Task: estimate the GGA-PBEsol result for ordered Rb₁.₅K₀.₅CuSb (Pm) (-3.6% uniaxial deformation along [100], cell otherwise fixed).
Answer: electron effective mass 0.44 m₀

Task: estimate the HSE result for Sc₄N₂Se₃ (C2/m).
Answer: calculated lowest direct band-gap energy E_dir 2.381 eV

Task: estimate the PBEsol+DMFT result for MoFeIrSi (R3m).
Answer: max. long-lived d moment (PM state) 2.129 Bohr magnetons and largest instantaneous d-electron local moment 2.482 Bohr magnetons

Task: estimate the LAK result for TiAlCo2 (P4/mmm) (remark: doubtful: it includes the strain energy of another functional's geometry).
Answer: formation energy per atom -0.43 eV/atom
Measurements on TiAlCo2 (Fm-3m) find a formation enthalpy of -220 kJ/mol (powder, 298 K, high-temperature direct synthesis calorimetry).

Q: What does PET-OMat-S (machine-learned potential) give for a 2D form of SnMgSSe (+1.5% in-plane biaxial strain)?
A: The E_strain is 4.586 meV per atom and the average in-plane stress σ_2D (+ tensile, − compressive) is 1.331 N/m.

Task: estimate the GGA-PBEsol result for MgZn5Te6 (P3m1).
Answer: elastic Debye temperature θ_D 214.9 K

Task: estimate the HSE result for MgCePd₂P₂ (P3̄m1).
Answer: mean atomic volume 17.1 Å^3/atom

Q: What does SevenNet-l3i5 (machine-learned potential) give for LaYAg₃Zn (Cm) (biaxially strained by -1% in the (100) plane)?
A: The E_strain is 0.819 meV per atom and the average in-plane stress (tensile positive) is -0.589 GPa.